First-principles data

InTi<sub>3</sub>Se<sub>6</sub> in R-3, No. 148 was studied in r²SCAN+rVV10, where its atomic volume equals 25.5 Å³/atom.

Li5BSe4 in Pmmn was studied in DFT (r2SCAN), where its atomic volume equals 19.0 Å³/atom.

Sr4LaMn5O13 in P2/m was studied in r²SCAN+U, where its atomic volume equals 12.5 Å³/atom.

Y<sub>6</sub>O<sub>5</sub>F<sub>8</sub> in P2<sub>1</sub>2<sub>1</sub>2, No. 18 was studied in DFT (r2SCAN), where its atomic volume equals 13.1 Å³/atom.

Within r²SCAN+rVV10, BaBiAs in C2/m, No. 12 is found to have an atomic volume of 35.3 Å³/atom.

Sr<sub>2</sub>IrCuAl<sub>4</sub> in Amm2, No. 38 was studied in DFT (r2SCAN), where its atomic volume equals 21.8 Å³/atom.

GaWMoO<sub>6</sub> in Pc, No. 7 was studied in r²SCAN+U, where its atomic volume equals 10.9 Å³/atom.

Within DFT (r2SCAN), LaPdIn<sub>4</sub>Ga<sub>2</sub> in P4/mmm, No. 123 is found to have an atomic volume of 22.8 Å³/atom.

Within DFT (r2SCAN), Cr<sub>3</sub>NiSb<sub>4</sub> in P-3m1, No. 164 is found to have an atomic volume of 20.1 Å³/atom.

Within DFT (r2SCAN), FeRh<sub>6</sub>Zn in P4/mmm, No. 123 is found to have an atomic volume of 13.6 Å³/atom.

Within DFT (r2SCAN), NbMoNi<sub>6</sub> in Pmm2, No. 25 is found to have an atomic volume of 11.8 Å³/atom.

Ti<sub>2</sub>V<sub>3</sub>Ru in R-3m, No. 166 was studied in DFT (r2SCAN), where its atomic volume equals 14.8 Å³/atom.

Ba<sub>3</sub>PbHf<sub>2</sub>O<sub>9</sub> in P-3m1, No. 164 was studied in DFT (r2SCAN), where its atomic volume equals 14.9 Å³/atom.

Na<sub>3</sub>Bi<sub>2</sub>MnSe<sub>6</sub> in P-1, No. 2 was studied in r²SCAN+rVV10, where its atomic volume equals 24.8 Å³/atom.

PaRuB<sub>4</sub> in Cmmm, No. 65 was studied in DFT (r2SCAN), where its atomic volume equals 10.3 Å³/atom.

Within DFT (r2SCAN), Fe<sub>4</sub>Ru<sub>8</sub>GaSi<sub>3</sub> in R-3m, No. 166 is found to have an atomic volume of 12.8 Å³/atom.

Within r²SCAN+U, NiCr<sub>2</sub>GeO<sub>6</sub> in R3, No. 146 is found to have an atomic volume of 9.7 Å³/atom.

Au<sub>2</sub>AgGe in Fm-3m, No. 225 was studied in DFT (r2SCAN), where its atomic volume equals 17.8 Å³/atom.

Co<sub>2</sub>Rh<sub>9</sub>Ir in P4/mmm, No. 123 was studied in DFT (r2SCAN), where its atomic volume equals 13.4 Å³/atom.

Within r²SCAN+rVV10, C<sub>16</sub>H<sub>28</sub>N<sub>2</sub>O<sub>5</sub>S in P1, No. 1 is found to have an atomic volume of 8.5 Å³/atom.

AgCu2NiCl6 in P-1 was studied in r²SCAN+U, where its atomic volume equals 21.0 Å³/atom.

Experiment gives AgIO4 (I41/a) a volume of 14.51 Å³/atom (diffraction). Within DFT (r2SCAN), scheelite-type AgIO<sub>4</sub> is found to have an atomic volume of 14.2 Å³/atom.

LaPd<sub>4</sub>In<sub>6</sub> in I-42m, No. 121 was studied in DFT (r2SCAN), where its atomic volume equals 22.3 Å³/atom.

Measurements on Ce (Fm-3m) find a volume of 34.37 Å³/atom (diffraction). Ce in Cmcm, No. 63 was studied in DFT (r2SCAN), where its atomic volume equals 25.4 Å³/atom.